DFT results

| formula | symmetry | case | functional | remark | volume [Å³/atom] | observed |
|---|---|---|---|---|---|---|
| TiMnFe4 | No. 216 | - | vdW-DF2 | doubtful | 13 | - |
| MnCo2Al | Fm-3m | - | HSE12 | doubtful | 14 | - |
| Ni5Al6 | No. 71 | - | r2SCAN | - | 12 | - |
| ScAl5B2N8 | No. 156 | - | HSE06 | - | 10 | - |
| Sc2FeAlC | P4/mmm | at 3 GPa | r2SCAN | - | 15 | - |
| YGa3 | No. 221 | -2% (001) biaxial strain | r2SCAN | - | 19 | - |
| zircon-type scandium orthovanadate | No. 141 | -1.5% (110) biaxial strain | MACE-MPA-0 (machine-learned potential) | - | 12 | unstrained ScVO4 (I41/amd): volume = 11.72 Å³/atom (diffraction) |
| HfZr3O8 | No. 1 | +1.5% (001) biaxial strain | MACE-MPA-0 (machine-learned potential) | - | 12 | - |
| Au2Al2S3Te | No. 5 | - | HSE06 | doubtful: two programs disagree under PBEsol | 23 | - |
| Cd5HgSSe5 | No. 146 | - | r2SCAN | - | 28 | - |
| spinel ZnGa2O4 | Fd-3m | - | HSE06 | - | 10 | - |
| TaZrCoSi2 | No. 12 | - | PBEsol | - | 15 | - |
| Ba2Bi2O7 | No. 12 | -2.4% (010) biaxial strain | PBEsol | - | 21 | - |
| B2 NiTi | - | under 8 GPa | PET-MAD-S 1.6 (machine-learned potential) | - | 13 | NiTi (P21/m) at ambient pressure: volume = 13.69 Å³/atom (diffraction) |
| CaRhCoP2 | No. 119 | +1.5% (100) biaxial strain | PET-OMat-S (machine-learned potential) | - | 15 | - |
| CuSn2O3 | No. 99 | under uniaxial strain of +1.5% in the [110] direction | rev-vdW-DF2 | - | 16 | - |
| C3H6CrN2O6 | No. 11 | -0.75% (001) biaxial strain | rVV10 | - | 10 | - |
| Al7PSb6 | No. 119 | - | PBEsol | - | 28 | - |
| AuAlSnSe4 | No. 82 | - | HSE06 | - | 27 | - |
| B4BiAsSb2 | No. 38 | -1.6% (001) biaxial strain | r2SCAN | - | 17 | - |
| CsNa2OCl | No. 127 | - | LDA | - | 24 | - |
| ZrTiTe4 | No. 10 | -1.2% (100) biaxial strain | r2SCAN+D3(BJ) | - | 28 | - |
| TaNiGa | No. 216 | - | vdW-DF3-opt1 | - | 15 | - |
| Co2In3Ni2 | No. 160 | - | SevenNet-l3i5 (machine-learned potential) | - | 16 | - |